Bi3NbO7 (space group C2221) / LDA / conduction-band effective mass 0.58 mₑ
SmNiSi (space group I41md) / PBEsol+DMFT / largest local d moment surviving at long times in the paramagnet 0.062 μB / largest instantaneous d-shell magnetic moment 1.003 μB / quasiparticle mass enhancement 1.116
MnIn12 (space group Im-3) / PBEsol / magnetization M 0.3 μ_B/atom
V2RhNi (space group P4/mmm) / PBEsol (remark: without LO-TO splitting) / highest phonon wavenumber at q = 0 (without LO–TO splitting) 273 cm⁻¹
Co4Si5 (space group I4/mmm) / SevenNet-0 (machine-learned potential) / formation energy -0.2 eV/atom
Pt3Ni (space group P4/mmm) / AM05 (remark: doubtful: it includes the strain energy of another functional's geometry) / formation energy 0.0 eV/atom
CuWS4 (space group P2/c), 6 GPa / WC / atomic volume 16 Å3/atom
InAg2Sn4 (space group C2/m) / rev-vdW-DF2 / formation energy 0.1 eV/atom
Cu3AuAg2Zn8 (space group Pm), 2.5 GPa / r2SCAN (remark: doubtful: the cell's symmetry or starting geometry may have kept it from a lower structure) / unit cell dimension a 6.718 Å / b-axis lattice constant 4.237 Å / cell length c 7.430 Å / calculated density 9.465 g/cc / mean nearest-neighbour distance 2.489 Å / shortest Zn–X distance (X in the first shell) 2.433 Å
PtRh4 (space group I4/m) / PBEsol / formation energy 0.0 eV/atom
ordered TiS0.5Se1.5 (space group P21/m) / MACE-MPA-0 (machine-learned potential) (remark: doubtful: it includes the strain energy of another functional's geometry) / energy relative to the Pmm2 ordering -3.743 meV atom⁻¹
manganese mononitride (space group I4/mmm), biaxially strained by -1% in the (001) plane / HSE12 / largest local spin magnetic moment μ_spin 3.635 μB; vs lab value: unstrained MnN (theta-MnN, tetragonally distorted NaCl type, I4/mmm): ordered moment 3.3 μB (for Mn, 300 K, neutron powder diffraction)
ordered Mg0.1Cd0.3Zn0.6S (space group Pm) / HSE06 / mean distance d_avg of the 4 nearest atoms from the Mg site 2.423 Å
uranium trisilicide (space group Pm-3m), biaxially strained by +1.5% in the (001) plane / PET-OMat-S (machine-learned potential) / elastic strain energy 4.765 meV atom⁻¹ / average in-plane stress (tensile positive) 3.057 GPa
Ta7Ru (space group Im-3m) / PET-OMat-S (machine-learned potential) (remark: without LO-TO splitting) / highest phonon wavenumber at q = 0 (without LO–TO splitting) 180 cm⁻¹
manganese aluminum (space group Pm-3m), biaxially strained by +1.6% in the (001) plane / LDA (VWN) / magnetization M 0.9 μ_B/atom